{"compound": "Y2CaTe4", "space_group": "C2/m", "method": "HSE06", "remark": "without LO-TO splitting", "highest phonon wavenumber at q = 0 (without LO–TO splitting) [cm^-1]": 201}
{"compound": "ZrY2O5", "space_group": "Cmcm", "method": "r²SCAN", "remark": "without LO-TO splitting", "highest phonon wavenumber at q = 0 (without LO–TO splitting) [cm^-1]": 704}
{"compound": "NaCl-type strontium oxide", "method": "r2SCANh", "remark": "without LO-TO splitting", "highest phonon wavenumber at q = 0 (without LO–TO splitting) [cm^-1]": 218, "measured": "highest zone-centre phonon 224 cm⁻¹"}
{"compound": "ZnMg3Te4", "space_group": "I-42m", "method": "r²SCAN", "remark": "without LO-TO splitting", "highest phonon wavenumber at q = 0 (without LO–TO splitting) [cm^-1]": 274}
{"compound": "ZnSrF4", "space_group": "Cmc21", "method": "r2SCAN+rVV10", "remark": "without LO-TO splitting", "highest phonon wavenumber at q = 0 (without LO–TO splitting) [cm^-1]": 490}
{"compound": "zircon scandium vanadate", "method": "r²SCAN", "remark": "without LO-TO splitting", "highest phonon wavenumber at q = 0 (without LO–TO splitting) [cm^-1]": 938, "measured": "highest zone-centre phonon 914.2 cm⁻¹ (powder, Raman)"}
{"compound": "AuZn2F5", "space_group": "Cmcm", "method": "r2SCAN0", "remark": "without LO-TO splitting", "highest phonon wavenumber at q = 0 (without LO–TO splitting) [cm^-1]": 500}
{"compound": "BeCd3Te4", "space_group": "I-42m", "method": "HSEsol", "remark": "without LO-TO splitting", "highest phonon wavenumber at q = 0 (without LO–TO splitting) [cm^-1]": 436}
{"compound": "Cu2SiSe3", "space_group": "Cc", "method": "r2SCAN+D4", "remark": "without LO-TO splitting", "highest phonon wavenumber at q = 0 (without LO–TO splitting) [cm^-1]": 435}
{"compound": "BaTi5O11 (barium pentatitanate)", "space_group": "P21/c", "method": "r2SCANh", "remark": "without LO-TO splitting", "highest phonon wavenumber at q = 0 (without LO–TO splitting) [cm^-1]": 859}
{"compound": "Zr3Y4O12", "space_group": "P-1", "method": "r2SCAN0", "remark": "without LO-TO splitting", "highest phonon wavenumber at q = 0 (without LO–TO splitting) [cm^-1]": 743}
{"compound": "Zn3Mg2SeS4", "space_group": "Cmc21", "method": "r²SCAN", "remark": "without LO-TO splitting", "highest phonon wavenumber at q = 0 (without LO–TO splitting) [cm^-1]": 364}
{"compound": "AlGeTe3", "space_group": "P-31m", "method": "r2SCAN+rVV10", "remark": "without LO-TO splitting", "highest phonon wavenumber at q = 0 (without LO–TO splitting) [cm^-1]": 293}
{"compound": "Ca2HoTaO6", "space_group": "P21/c", "method": "r2SCANh", "remark": "without LO-TO splitting", "highest phonon wavenumber at q = 0 (without LO–TO splitting) [cm^-1]": 807}
{"compound": "Li2BeSiO4", "space_group": "Pc", "method": "HSE06", "remark": "without LO-TO splitting", "highest phonon wavenumber at q = 0 (without LO–TO splitting) [cm^-1]": 990}
{"compound": "MnCd3Te4", "space_group": "I-42m", "method": "r²SCAN", "remark": "without LO-TO splitting", "highest phonon wavenumber at q = 0 (without LO–TO splitting) [cm^-1]": 185}